Cs2U2W2O13 (P-1): calculated and measured properties

Volume
- calculated, DFT-r2SCAN: 19.1 Å³/atom
- experiment: 18.64 Å³/atom (298 K, diffraction)